CaGd₃Se₄ in No. 65 by hybrid DFT (HSE06) (remark: not the ground state) → ΔHf -1.98 eV atom⁻¹
PtCu₃Al₄ in No. 229 by DFT-PBEsol → ΔHf -0.40 eV atom⁻¹
CuCdHgGaTe₄ in No. 82 by WC (remark: doubtful: it includes the strain energy of another functional's geometry) → ΔHf -0.24 eV atom⁻¹
Cu₅Fe in No. 65 by BLYP (remark: doubtful: it includes the strain energy of another functional's geometry) → ΔHf 0.16 eV atom⁻¹
Nb₆FeAl₂ in No. 189 by OFR2 (remark: doubtful: it includes the strain energy of another functional's geometry) → ΔHf -0.16 eV atom⁻¹
Au₃In₄ in No. 12 by TM → ΔHf -0.16 eV atom⁻¹
Pt₅Al₃ in No. 55 by PET-OMAD-S (machine-learned potential) → ΔHf -0.91 eV atom⁻¹; vs observed: formation enthalpy -704 kJ/mol (quoted from the de Boer and Pretorius compilations)
Hf₃Zr₃RuSb₂ in No. 189 by MS0 → ΔHf -0.65 eV atom⁻¹